Calculated properties

According to DFT-PBEsol, AlBSb2 (space group P-4m2) has an a-axis lattice constant of 3.982 angstrom, a lattice parameter c of 5.885 angstrom, a density of 5.005 g/cm^3, an average distance from each atom to its closest neighbor of 2.417 angstrom and a mean separation ⟨d⟩ between antimony and its 4 closest neighbors of 2.482 angstrom.
According to DFT (r2SCAN), Zn5SeTe4 (space group R3m) has an a-axis lattice constant of 4.263 angstrom, a lattice parameter c of 52.14 angstrom, a density of 5.561 g/cm^3, an average distance from each atom to its closest neighbor of 2.585 angstrom and a minimum interatomic distance of 2.456 angstrom.
According to DFT (LDA), Ge-site Ga (Ga_Ge) (site 4 of 4) in Sn3Ge4Si5 (space group P3m1) (1/12 substitution) has an a-axis lattice constant of 4.033 angstrom, a lattice parameter c of 20.18 angstrom and a lattice volume change on a per-atom basis of -0.225 %.
At the DFT-PBE level, Al2AsSb (space group P1) shows an a-axis lattice constant of 4.231 angstrom, a unit cell dimension b of 7.319 angstrom and a lattice parameter c of 11.18 angstrom.
At the DFT (r2SCAN) level, C-site B (B_C) in 3C-SiC (1/27 substitution) shows an a-axis lattice constant of 4.368 angstrom, a ⟨d_NN⟩ (dopant site, 4-fold coordination) of 1.936 angstrom and a lattice volume change on a per-atom basis of 0.874 %.
At the DFT-PBEsol level, CdHgPI (space group Pmm2) shows an a-axis lattice constant of 4.424 angstrom, a unit cell dimension b of 4.467 angstrom and a lattice parameter c of 6.363 angstrom.
At the DFT-PBEsol level, a sheet of GaSe shows an a-axis lattice constant of 3.760 angstrom, a unit cell dimension b of 22.16 angstrom, an average distance from each atom to its closest neighbor of 2.449 angstrom, a distance between the outermost atomic planes of 5.300 angstrom and a mean separation ⟨d⟩ between gallium and its 4 closest neighbors of 2.465 angstrom.
At the DFT (r2SCAN) level, NbAs (space group I4_1md) shows an a-axis lattice constant of 3.458 angstrom, a lattice parameter c of 11.76 angstrom, a density of 7.929 g/cm^3, an average distance from each atom to its closest neighbor of 2.623 angstrom and a mean separation ⟨d⟩ between arsenic and its 6 closest neighbors of 2.627 angstrom. When it is measured, a = 3.449, c = 11.665 Å and the density is 7.93 g/cm³ (tetragonal).
At the DFT-PBEsol level, Ga-site Hg (Hg_Ga) (site 2 of 2) in In2Ga2As3Sb (space group R3m) (1/8 substitution) shows an a-axis lattice constant of 4.228 angstrom, a lattice parameter c of 42.13 angstrom, a ⟨d_NN⟩ (dopant site, 4-fold coordination) of 2.611 angstrom and a lattice volume change on a per-atom basis of 0.719 %.
According to DFT-PBEsol, MgZnO2 (space group Pmn2_1) (in-plane biaxial strain of +2%, (001) orientation ({0001} in the parent hexagonal cell)) has an a-axis lattice constant of 3.334 angstrom, a unit cell dimension b of 5.719 angstrom and a lattice parameter c of 5.035 angstrom.
According to DFT-PBE, Cl substituting for O (next to 1 Ta) in Ba2ScTaO6 (space group P4/mmm) (1 in 24) has an a-axis lattice constant of 4.134 angstrom, a lattice parameter c of 8.595 angstrom, a mean shortest interatomic distance from the doping site of 2.459 angstrom and a lattice volume change on a per-atom basis of 2.812 %.
According to DFT-PBE, SnSi5Ge6 (space group P3m1) has an a-axis lattice constant of 4.038 angstrom and a lattice parameter c of 19.78 angstrom.
According to DFT-PBEsol, Ge substituting for As (site 1 of 5) in Ga5AlAs5Sb (space group P3m1) (20% Ge) has an a-axis lattice constant of 4.013 angstrom, a lattice parameter c of 20.34 angstrom, a ⟨d_NN⟩ (dopant site, 4-fold coordination) of 2.474 angstrom and a lattice volume change on a per-atom basis of -0.108 %.
According to DFT-PBEsol, CdPt3 (space group Pm-3m) has an a-axis lattice constant of 3.981 angstrom, a density of 18.36 g/cm^3, an average distance from each atom to its closest neighbor of 2.815 angstrom and a minimum interatomic distance of 2.815 angstrom. Experiment gives it a = 3.977 Å (α', ordered Cu3Au type).
According to DFT-PBEsol, N-site C (C_N) (site 2 of 2) in beta-Si3N4 (6.25% C-doped) has an a-axis lattice constant of 7.642 angstrom, a lattice parameter c of 2.929 angstrom, a ⟨d_NN⟩ (dopant site, 3-fold coordination) of 1.803 angstrom and a lattice volume change on a per-atom basis of 1.309 %.
According to DFT-PBEsol, Pd2GeSi (space group P21/m) has an a-axis lattice constant of 5.667 angstrom, a unit cell dimension b of 3.473 angstrom, a lattice parameter c of 6.175 angstrom and an interaxial angle β in the conventional cell of 90.09 degrees.
At the DFT-PBE level, Nb6AsP5 (space group Cm) shows an a-axis lattice constant of 11.98 angstrom, a unit cell dimension b of 3.375 angstrom and a lattice parameter c of 10.06 angstrom.
At the DFT-PBEsol level, ZrNb2 (space group Fd-3m) shows an a-axis lattice constant of 7.757 angstrom.
According to DFT-PBEsol, Si-site Ga (Ga_Si) in HfCoNiSi2 (space group I-4m2) (1/10 substitution) has an a-axis lattice constant of 3.692 angstrom, a lattice parameter c of 9.689 angstrom, a ⟨d_NN⟩ (dopant site, 5-fold coordination) of 2.315 angstrom and a lattice volume change on a per-atom basis of 0.673 %.
According to DFT (LDA), TiMoN2 (space group P-6m2) has an a-axis lattice constant of 2.826 angstrom and a lattice parameter c of 5.491 angstrom.
According to DFT-PBEsol, N-site C (C_N) (next to 1 Al and 3 Ga) in Ga3AlN3P (space group P3m1) (1/12 substitution) has an a-axis lattice constant of 3.290 angstrom, a lattice parameter c of 11.11 angstrom, a ⟨d_NN⟩ (dopant site, 4-fold coordination) of 1.945 angstrom and a lattice volume change on a per-atom basis of 0.044 %.
At the DFT-PBE level, WAs (space group P63mc) shows an a-axis lattice constant of 3.019 angstrom, a lattice parameter c of 8.872 angstrom, a density of 12.27 g/cm^3, an average distance from each atom to its closest neighbor of 2.560 angstrom and a minimum interatomic distance of 2.560 angstrom.
According to r2SCAN+D3(BJ), S-site P (P_S) (next to 3 V) in WVS2Se2 (space group P3m1) (25% P-doped) has an a-axis lattice constant of 3.247 angstrom, a lattice parameter c of 12.49 angstrom, a ⟨d_NN⟩ (dopant site, 3-fold coordination) of 2.309 angstrom and a lattice volume change on a per-atom basis of 0.107 %.
At the DFT-PBE level, PdNiSi2 (space group P2_1/m) shows an a-axis lattice constant of 5.400 angstrom, a unit cell dimension b of 3.437 angstrom and a lattice parameter c of 5.899 angstrom.